Lattice constant c: theory against experiment

SrFe12O19 (P63/mmc). Calculations give 21.85 Å with DFT-LDA, 21.88 Å with GGA-PBEsol, 23.03 Å with HSE, 23.02 Å with PBE0 and 22.79 Å with HSEsol. Experiment gives 23 Å (magnetoplumbite), 23.21 Å (M-type hexaferrite, powder, X-ray diffraction), 23.08 Å (magnetoplumbite) and 23.049 Å (M-type hexagonal, powder, 298 K, heated at 650 C, alpha-Fe2O3 also present, X-ray diffraction).

BaInGeH (P3m1). Calculations give 5.34 Å with HSE. In the lab it is 5.279 Å (powder neutron diffraction).

ThCuAsO (P4/nmm). Calculations give 8.465 Å with r²SCAN. Experiment gives 8.44 Å.

Na2H4BO4Cl (P4/nmm). Calculations give 4.799 Å with r²SCAN, 4.818 Å with HSE and 4.779 Å with GGA-PBEsol. In the lab it is 4.85 Å (teepleite) and 4.847 Å (diffraction).